Simulation summary

Li5Cl4Br (space group R-3m)
functional: r2SCAN+D4
mean electron mass: 0.49 electron masses

cadmium zinc oxide (CdZnO2) (space group P3m1), at 20 GPa
functional: PBEsol
volume: 12.1 Å³ per atom

copper cobalt manganese oxide (CuCoMn3O6) (space group R-3c)
functional: r2SCAN
net moment: 1.40 μB per atom

L10 NiFe (space group P4/mmm), +1.5% uniaxial strain along [100]
functional: SevenNet-0 (machine-learned potential)
energy relative to the unstrained cell: 1.369 meV/atom
uniaxial stress, positive in tension: 2.512 GPa

lanthanum magnesium germanide (LaMg2Ge2) (space group P-3m1), on the lattice of LaAl2Ge2
functional: PBEsol
resistivity times mean free path, ρλ (along c): 14.46 10⁻¹⁶ Ω m²

indium gallium magnesium oxide (InGaMgO4) (space group R3m)
functional: LDA
volume: 11.5 Å³ per atom

AlN (space group P63/mmc)
functional: HSE06@PBE
theoretical band gap: 2.94 eV
expt.: AlN (phase not stated): band gap 6.2 eV (298 K, second group's measurement, ±0.1 eV, optical absorption)

ScNbN2I2 (space group P-6m2)
functional: PBE
density of states within about 0.2 eV of the Fermi level: 0.608 states/eV per atom

AlBP2 (space group C2/m), +2% uniaxial strain along [010], other dimensions held
functional: LDA
density of states within about 0.4 eV of the Fermi level: 0.085 states/eV per atom

Al2InGa3N3As3 (space group P31m)
functional: r2SCAN
energy of formation: -0.44 eV per atom

tantalum niobium tungsten carbide (TaNbWC3) (space group Imm2)
functional: PET-OMat-S (machine-learned potential)
lowest optical phonon at the zone centre (negative if imaginary): 70.23 cm⁻¹

WMoS2Se2 (space group Pm), +3% biaxial strain in the (001) plane
functional: PBE+D3(BJ)
volume: 19.4 Å³ per atom

intermetallic PdCoNi2 (space group P-6m2)
functional: PBEsol
net moment: 0.84 μB per atom

zirconium nickel silicide (ZrNiSi2) (space group P4/mmm)
functional: PBE
volume: 14.6 Å³ per atom

Pd6Ge2Si (space group P-6), +1.5% biaxial strain in the (0001) plane
functional: BLYP
theoretical band gap: 0.00 eV

antiperovskite Ca3SbN, +1% uniaxial strain along [110]
functional: PBE
theoretical band gap: 0.41 eV

manganese zinc oxide (Mn4ZnO8) (space group C2/m)
functional: revPBE
remark: doubtful
density of states within about 0.4 eV of the Fermi level: 0.320 states/eV per atom
spin polarisation near the Fermi level: 44.25 %

lithium orthogermanate (space group P-1), -1% biaxial strain in the (001) plane
functional: PBEsol
volume: 9.7 Å³ per atom
expt.: unstrained Li4GeO4 (Cmcm): volume 9.60 Å³/atom (diffraction)

Hf2SiN4 (space group Imma)
functional: PBE0@PBE
theoretical smallest direct gap: 3.264 eV

Zr3SiO8 (space group R-3m)
functional: HSE06
theoretical band gap: 4.22 eV

zirconium titanium nitride (ZrTi4N5) (space group Immm), at 6 GPa
functional: PET-MAD-S 1.6 (machine-learned potential)
volume: 9.9 Å³ per atom

ZrHf2C2Si (space group P3m1), -3.6% biaxial strain in the (0001) plane
functional: PET-OMat-S (machine-learned potential)
volume: 14.2 Å³ per atom

cubic diamond (carbon)
functional: PBEsol
theoretical smallest direct gap: 5.580 eV
expt.: smallest direct gap 7.3 eV (ultraviolet reflectance with Kramers-Kronig analysis)

Cd3Se2Te (space group P63mc)
functional: HSE06@PBE
theoretical band gap: 0.82 eV

Al8P3As5 (space group Cm), Cm order with 50% unlike pairs
functional: PBE
energy relative to the Cm order with 46% unlike pairs: -1.508 meV/atom

molybdenum(IV) selenide, 2D sheet
functional: r2SCAN+rVV10
electron affinity: 4.02 eV

Pd5Ge2Si3 (space group C2/m), at 4 GPa
functional: r2SCAN+SOC
remark: doubtful: the average over energy may be far from the value at the Fermi level itself, and can even change the other way
density of states within about 0.2 eV of the Fermi level: 0.302 states/eV per atom

ZnCdTe2 (space group P-4m2)
functional: HSE06@PBE
theoretical band gap: 1.58 eV

InBN2 (space group R3m)
functional: PBE
remark: doubtful
static permittivity: 75.4

magnesium osmium hydride (Mg2OsH6) (space group Fm-3m), +2% biaxial strain in the (111) plane, other dimensions held
functional: PBEsol
theoretical smallest direct gap: 3.182 eV

magnesium zinc oxide (MgZn2O3) (space group Cmc21), -1% biaxial strain in the (010) plane
functional: PBE
volume: 12.2 Å³ per atom

calcium titanium nitride (CaTiN2) (space group P-6m2)
functional: PBE
energy of formation: -0.87 eV per atom